cuprite (cuprous oxide), neutral oxygen-site vacancy, O-rich environment, 24 atoms per supercell | DFT (PBEsol) (remark: doubtful) | energy of formation: 2.25 eV
Fe (iron), slab cut parallel to the (111) plane, approx. thickness 7 Å, Ru instead of the outermost Fe | DFT (PBEsol) | electron work function: 4.25 eV
Ge2SSe in Pmc21, free-standing 2D crystal, 1-layer | rev-vdW-DF2 | E_vac − E_VBM: 4.79 eV [experimental value: Ge2SSe (alloy, Pnma): ionisation energy = 5.6 eV (XPS)]
cubic BaSnO3 in Pm-3m | PBE+U | calculated maximum gap around the Fermi energy: 0.842 eV | calculated E_LUMO − E_HOMO: 0.842 eV [experimental value: band gap = 3.0 eV (cubic perovskite, indirect, approximate)]
Ni3Fe, slab cut parallel to the (111) plane, approx. thickness 8 Å, Pt instead of the outermost Ni | optB88-vdW (remark: doubtful) | degree of spin polarisation around E_F: -48.68 %
Ta2NbC3 in P-3m1, neutral niobium antisite on the tantalum site, 24-atom supercell | DFT (PBEsol) | average outward breathing displacement of the defect's nearest neighbours: 0.011 Å | largest host-atom relaxation distance: 0.012 Å
AlBP2 in P-4m2 | DFT (r2SCAN) | calculated maximum gap around the Fermi energy: 0.886 eV | calculated E_LUMO − E_HOMO: 0.886 eV
WMoS4 in C2/m, free-standing 2D crystal, 1-layer | MACE-MPA-0+D3(BJ) (machine-learned potential) | cleavage energy E_cl: 0.52 J/m2